Simulation summary

Calculations on the lead silicide PbSi3 (No. 164) with PBEsol yield a density of 4.999 g/cm³, a mean distance to the nearest neighbour of 2.430 Å, a lattice constant a of 4.057 Å, a lattice constant c of 13.58 Å and a mean distance from the Pb site to its 4 nearest neighbours of 2.603 Å.
With PBEsol, we obtain for HfSnSi2O8 (No. 119) (+1% (110) biaxial strain) a strain normal to the (110) plane of -1.186 %.
With RPBE, we obtain for a sheet of magnesium lead oxide MgPbO2 (+3% in-plane biaxial strain) an electron affinity of 2.09 eV.
With LDA, we obtain for the tantalum oxide Ta2O5 (No. 65) (-1% (010) biaxial strain) a computed smallest direct gap of 2.724 eV. In the lab, unstrained Ta2O5 (Amm2) shows a band gap of 4.0 eV (powder, diffuse reflectance).
Calculations on GaAlNSb (Pmm2) with RPBE yield a density of states within about 0.2 eV of the Fermi level of 0.296 states/eV per atom and a mean Fermi velocity of 7.696 10⁵ m/s.
With LDA, we obtain for a sheet of In4TeSeS2 a hole mass (harmonic mean over directions) of 0.245 m_e.
Calculations on TiGeO4 (No. 65) (+2% (100) biaxial strain) with PBE yield a lattice constant a of 6.427 Å, a lattice constant b of 6.635 Å, a lattice constant c of 2.979 Å, a density of 4.824 g/cm³, a mean distance to the nearest neighbour of 1.949 Å and a shortest distance from Ti to its first shell of neighbours of 1.955 Å.
With r2SCAN, we obtain for SrPbO3 (I4/mcm) an electron effective mass of 0.24 m_e.
Calculations on FeB-type TiSi with SCAN yield a density of states within about 0.2 eV of the Fermi level of 0.268 states/eV per atom.
With PBEsol, we obtain for Ca2Ge (Pnma) a volume of 27.0 Å³/atom. When Ca2Ge (P63mc) is measured, the volume is 31.39 Å³/atom (diffraction).
Calculations on beta-CuBr (P63mc) with PET-MAD-S 1.6+D3(BJ) (machine-learned potential) yield a formation energy of -0.43 eV/atom. In the lab, CuBr (sphalerite, F-43m) shows a formation enthalpy of -104.6 kJ/mol.
With HSE03, we obtain for a sheet of WTeSe (+2.25% in-plane biaxial strain) an electron affinity of 3.62 eV.
Calculations on the sodium lithium fluoride Na2Li3F5 (No. 139) (+3% (001) biaxial strain) with PBE yield a volume of 11.1 Å³/atom.
With Tersoff (force field), we obtain for 8H-SiC (P63mc) (-0.75% uniaxial strain along [11-20]) an energy relative to the unstrained cell of 0.818 meV/atom and a uniaxial stress, positive in tension of -3.378 GPa.
With HSE03, we obtain for Mg2SnSiO6 (No. 146) (at the lattice parameters of Mg2GeSiO6) a computed band gap of 5.67 eV.
Calculations on the strontium tin oxide SrSnO3 (No. 74) ((001)-plane biaxial strain: -4.5%, cell clamped out of plane) with HSE06@PBE yield a computed band gap of 4.38 eV. Experiment gives unstrained SrSnO3 (Pnma) a band gap of 3.93 eV.